Simulation summary

1. tetragonal Mn1 Pt7 (space group I4/mmm): DFT-PBEsol cell volume per atom 14.8 Å³ per atom
2. Pb2SiGe3 (space group Cm): PET-OMAD-S (machine-learned potential) cell volume per atom 27.7 Å³ per atom
3. rhombohedral Au3 Bi2 Cs1 Na2 (space group R-3m): LAK (remark: doubtful: it relaxed to a cell whose proportions differ from the given one's by over 8%) cell volume per atom 32.5 Å³ per atom
4. W3V (space group Fm-3m): DFT-HSE06 cell volume per atom 15.1 Å³ per atom
5. tetragonal Ba3 Lu2 O7 (space group I4/mmm), +2% biaxial strain in the (110) plane: DFT-PBEsol cell volume per atom 16.7 Å³ per atom
6. trigonal Al3 Cu1 Ir1 Mo3 (space group P3m1): r2SCAN+rVV10 cell volume per atom 15.5 Å³ per atom
7. SrCuAgTe2 (space group I-4m2): PBEsol+D3 cell volume per atom 24.6 Å³ per atom
8. rhombohedral Ni3 Si1 Zn2 (space group R-3m): mBEEF cell volume per atom 11.9 Å³ per atom
9. MoV2S6 (space group R-3): rVV10 cell volume per atom 17.8 Å³ per atom
10. monoclinic F1 K1 O4 S1 Zn1 (space group C2/c): DFT-r2SCAN cell volume per atom 13.0 Å³ per atom
11. CaZnTeO5 (space group C2/c): SevenNet-0 (machine-learned potential) cell volume per atom 13.6 Å³ per atom
12. Be2SnGeAs4 (space group I-4), -1% biaxial strain in the (001) plane: WC cell volume per atom 20.6 Å³ per atom
13. tetragonal Br4 I2 K2 Li1 Sc1 (space group I4/m), -0.75% biaxial strain in the (110) plane: PET-OMAD-S (machine-learned potential) cell volume per atom 30.6 Å³ per atom
14. Ga2AlP2Sb (space group I-4m2), at 3 GPa: SCAN cell volume per atom 22.0 Å³ per atom
15. triclinic Al1 F8 In2 Y1 (space group P-1): DFT-r2SCAN cell volume per atom 15.7 Å³ per atom
16. trigonal Al1 In3 P4 (space group P3m1): DFT-r2SCAN cell volume per atom 24.4 Å³ per atom
17. rhombohedral Fe1 Nb2 Zn3 (space group R-3m): DFT-PBEsol cell volume per atom 14.0 Å³ per atom
18. monoclinic GeS (germanium monosulfide) (space group P2_1/m): rVV10 cell volume per atom 21.9 Å³ per atom; vs observed: GeS (Pnma): volume 20.48 Å³/atom (diffraction)
19. Zn2GaPN4 (space group I-4): PBEsol+U cell volume per atom 10.2 Å³ per atom
20. post-perovskite MgGeO3 (space group Cmcm), +2% biaxial strain in the (010) plane: rigid-ion Morse (force field) cell volume per atom 9.7 Å³ per atom; vs observed: unstrained MgGeO3 (C2/c): volume 10.88 Å³/atom (293 K, diffraction)
21. monoclinic As3 Cd3 S2 Sc3 Se1 (space group Cm): DFT-HSE06 cell volume per atom 27.5 Å³ per atom
22. tetragonal Al1 Cu1 Ni2 (space group I4/mmm): MS-B86bl cell volume per atom 11.3 Å³ per atom
23. orthorhombic As4 Ti3 (space group Pnma): DFT-PBEsol cell volume per atom 17.7 Å³ per atom
24. tetragonal Cu1 Ni2 Sn1 (space group I4/mmm): DFT-r2SCAN cell volume per atom 12.9 Å³ per atom; vs observed: Cu1 Ni2 Sn1 (Fm-3m): volume 13.05 Å³/atom (diffraction)